1. rock-salt barium telluride (Fm-3m, #225): r2SCAN+rVV10 average volume per atom 43.2 Å³ per atom [experimental value: volume = 42.62 Å³/atom (diffraction)]
2. hexagonal Zr2Be4H3 (P6/mmm, #191): r2SCAN average volume per atom 9.2 Å³ per atom
3. D019 yttrium trialuminide: LDA average volume per atom 18.7 Å³ per atom
4. tetragonal HfTiPd2 (I4/mmm, #139): r2SCAN average volume per atom 16.7 Å³ per atom
5. monoclinic Ba4Hf3O8(O2)2 (C2/m, #12): r2SCAN+rVV10 average volume per atom 14.9 Å³ per atom
6. tetragonal RbNaSr2Ru6As6 (P4mm, #99): r2SCAN+rVV10 average volume per atom 20.9 Å³ per atom
7. orthorhombic In6As2Se5S (Pmm2, #25): r2SCAN+rVV10 average volume per atom 28.9 Å³ per atom
8. Hf2W3Al (R-3m): r2SCAN average volume per atom 17.8 Å³ per atom
9. Ba4Lu3HO7I2 (P21): r2SCAN average volume per atom 20.9 Å³ per atom
10. CuInSiS4 (Cmcm): r2SCAN+rVV10 average volume per atom 19.6 Å³ per atom
11. tetragonal RhIr4 (I4/m, #87): PBEsol average volume per atom 13.9 Å³ per atom
12. cubic ScAlF6 (Fm-3m, #225): r2SCAN average volume per atom 13.9 Å³ per atom
13. Li2SrCdAs2 (P3m1): r2SCAN+rVV10 average volume per atom 21.0 Å³ per atom
14. monoclinic MgZnGa2S5 (Pm, #6): HSE06 average volume per atom 22.0 Å³ per atom
15. tetragonal AgBiCu15Ga8Al7Te32 (P-4, #81): HSEsol average volume per atom 27.3 Å³ per atom
16. triclinic Ag7Hg4AlSn3MoTe8Se8 (P1, #1): r2SCAN+rVV10 average volume per atom 29.2 Å³ per atom
17. monoclinic Ca7Ta16PoO48 (Pm, #6): r2SCANh average volume per atom 12.6 Å³ per atom
18. tetragonal Cu9Hg4Be3Ge4Te20 (I-4, #82): r2SCAN average volume per atom 27.5 Å³ per atom
19. tetragonal Pd3AlH (P4/mbm, #127): r2SCAN average volume per atom 12.2 Å³ per atom
20. VAsO4 (P21/m): r2SCAN average volume per atom 15.7 Å³ per atom
21. monoclinic Ba4P2S (Cc, #9): r2SCAN+rVV10 average volume per atom 32.4 Å³ per atom
22. monoclinic ZnMo2O4 (C2/m, #12): r2SCAN+U average volume per atom 12.9 Å³ per atom
23. monoclinic BiAlO4 (P2/c, #13): r2SCAN average volume per atom 10.9 Å³ per atom
24. trigonal KVTeO6 (P-31c, #163): r2SCAN average volume per atom 14.9 Å³ per atom
25. monoclinic Ca12Hf5GeO24 (P2/m, #10): r2SCAN average volume per atom 12.9 Å³ per atom
26. monoclinic KAl7Si2F30 (C2/c, #15): r2SCAN average volume per atom 11.0 Å³ per atom
27. orthorhombic Ni4B3 (C222_1, #20): r2SCAN average volume per atom 8.4 Å³ per atom [experimental value: Ni4B3 (C2/c): volume = 8.52 Å³/atom (diffraction)]
28. triclinic CaY15In15SiO48 (P1, #1): r2SCAN average volume per atom 12.7 Å³ per atom
29. triclinic LiMg5Nb5O17(SO4) (P1, #1), treated as non-magnetic: r2SCANh average volume per atom 13.1 Å³ per atom
30. Ba2HfTiO6 (Fm-3m): r2SCANh average volume per atom 13.5 Å³ per atom
31. triclinic NaYMnWO6 (P-1, #2): r2SCAN average volume per atom 11.7 Å³ per atom
32. tetragonal zirconium(IV) nitride (I4/mmm, #139): r2SCAN average volume per atom 13.1 Å³ per atom [experimental value: Zr3N4 (I-43d): volume = 10.94 Å³/atom (diffraction)]